Simulation summary

According to PET-OMAD-S (machine-learned potential), CaFCl (P6₃/mmc) (-1% biaxial strain in the (11-20) plane) has an energy relative to the unstrained structure of 0.753 meV/atom and a ⟨σ∥⟩ (tension positive) of -0.729 GPa.
At the SevenNet-0 (machine-learned potential) level, Ru₆BSi₂ (P-62m) shows a formation energy of -0.35 eV/atom.
At the rev-vdW-DF2 level, Ge₂InScTe₅ (P3m1) shows a formation energy of -0.43 eV/atom.
At the PBEsol level, cubic silver tantalate shows a directionally averaged hole effective mass (harmonic mean) of 1.598 m_e.
At the PBE level, Ag6AlSn (Pmm2) shows an atomic volume of 18.3 Å³/atom.
According to MACE-MPA-0 (machine-learned potential), strontium aluminum niobate (P4/mmm) has an atomic volume of 12.5 Å³/atom.
At the PET-MAD-S 1.6 (machine-learned potential) level, the indium gallium aluminum selenide In₂GaAlSe₆ (R3) shows an atomic volume of 23.3 Å³/atom.
According to PET-MAD-S 1.6 (machine-learned potential), SnGe₅Si₂ (P3m1) (P3m1 order with 30% unlike pairs) has a formation energy of 0.06 eV/atom.
At the PBE level, platinum shows an elastic stiffness constant C44 of 61.47 GPa. In the lab, it shows a C44 of 73.4 GPa (single crystal, 300 K, inelastic X-ray scattering).
At the PBEsol level, the indium gallium aluminum antimonide InGaAlSb₃ (P3m1) shows a lowest Γ-point phonon frequency excluding acoustic modes (imaginary reported as negative) of 32.61 cm^-1.
According to HSE06@PBE, smithsonite (zinc(II) carbonate) (R-3c) has a calculated electronic band gap of 5.84 eV.
At the LDA level, the lanthanum yttrium scandium oxide LaYSc₂O₆ (I-42m) (+0.5% biaxial strain in the (110) plane) shows an atomic volume of 12.3 Å³/atom.
At the WC level, Ga₂PSb (P3m1) shows a formation energy of -0.16 eV/atom.
At the PBE level, WMo (Cmmm) (-1.2% biaxial strain in the (001) plane) (remark: doubtful) shows an energy relative to the unstrained structure of 7.530 meV/atom.
According to PBEsol, the Co-Ag-Cu-Pd compound CoAgCuPd (P3m1) (+2.4% biaxial strain in the (0001) plane) (remark: doubtful) has an energy relative to the unstrained structure of 10.28 meV/atom.
According to LAK, Fe₃C₂Ge (P6₃/mmc) has a calculated electronic band gap of 0.00 eV.